{"formula": "Pt3Ni5GeSi3", "sg": "Pm, no. 6", "xc": "r²SCAN", "a-axis lattice constant [Å]": 6.084, "unit-cell edge length b [Å]": 3.561, "lattice parameter c [Å]": 7.027}
{"formula": "WO3", "sg": "Pm-3m, no. 221", "case": "Pt_W defect, 11.1% Pt doping", "xc": "r²SCAN", "a-axis lattice constant [Å]": 3.803, "mean dopant–neighbour distance over the 6 closest atoms [Å]": 1.919, "relative variation of the volume per atom [%]": 0.510}
{"formula": "Ge6Si5C", "sg": "Pm, no. 6", "xc": "r²SCAN", "a-axis lattice constant [Å]": 6.611, "unit-cell edge length b [Å]": 3.820, "lattice parameter c [Å]": 9.340}
{"formula": "BeZnGe2As4", "sg": "I-42m, no. 121", "xc": "r²SCAN", "a-axis lattice constant [Å]": 5.536, "lattice parameter c [Å]": 10.99, "ρ [g/cm³]": 5.121, "average nearest-neighbor distance [Å]": 2.321, "shortest interatomic distance [Å]": 2.248}
{"formula": "Na2BiInSe4", "sg": "P2/m", "xc": "r²SCAN", "a-axis lattice constant [Å]": 7.120, "unit-cell edge length b [Å]": 4.098, "lattice parameter c [Å]": 7.400, "lattice angle β of the conventional cell [°]": 108.6}
{"formula": "Ta3S5", "sg": "P1, no. 1", "xc": "r²SCAN", "a-axis lattice constant [Å]": 5.794, "unit-cell edge length b [Å]": 7.133, "lattice parameter c [Å]": 7.892}
{"formula": "Sc2IrAg", "sg": "P4/mmm", "case": "Pb substituting for Ag, 1 in 8", "xc": "r²SCAN", "a-axis lattice constant [Å]": 4.740, "lattice parameter c [Å]": 3.237, "mean dopant–neighbour distance over the 14 closest atoms [Å]": 3.103, "relative variation of the volume per atom [%]": 1.336}
{"formula": "Hf3CP", "sg": "Cmcm, no. 63", "case": "B_C defect, 1/6 substitution", "xc": "r²SCAN", "a-axis lattice constant [Å]": 3.425, "unit-cell edge length b [Å]": 10.88, "lattice parameter c [Å]": 8.588, "mean dopant–neighbour distance over the 6 closest atoms [Å]": 2.322, "relative variation of the volume per atom [%]": 0.820}
{"formula": "chalcopyrite CuAlSe2", "case": "Pd_Cu defect, 1/16 substitution", "xc": "HSE", "a-axis lattice constant [Å]": 5.664, "lattice parameter c [Å]": 10.99, "mean dopant–neighbour distance over the 4 closest atoms [Å]": 2.539, "relative variation of the volume per atom [%]": 0.452}
{"formula": "LaNi2AsN", "sg": "Cmcm, no. 63", "xc": "r²SCAN", "a-axis lattice constant [Å]": 3.701, "unit-cell edge length b [Å]": 11.38, "lattice parameter c [Å]": 6.916, "ρ [g/cm³]": 7.870, "average nearest-neighbor distance [Å]": 2.164, "mean interatomic distance between arsenic and its 6 nearest neighbouring atoms [Å]": 2.399, "experiment": "a = 3.716, b = 11.415, c = 6.979 Å (300 K, powder X-ray diffraction, on the paper's own axes)"}
{"formula": "triclinic CaGe2O5", "case": "Lu_Ca defect, 1/4 substitution", "xc": "r²SCAN", "a-axis lattice constant [Å]": 5.385, "unit-cell edge length b [Å]": 5.612, "lattice parameter c [Å]": 6.906, "mean dopant–neighbour distance over the 8 closest atoms [Å]": 2.388, "relative variation of the volume per atom [%]": 0.938}
{"formula": "MnPtNi2", "sg": "I-4m2, no. 119", "case": "Zn_Mn defect, 1/8 substitution", "xc": "GGA-PBEsol", "a-axis lattice constant [Å]": 3.626, "lattice parameter c [Å]": 7.311, "mean dopant–neighbour distance over the 12 closest atoms [Å]": 2.586, "relative variation of the volume per atom [%]": 0.222}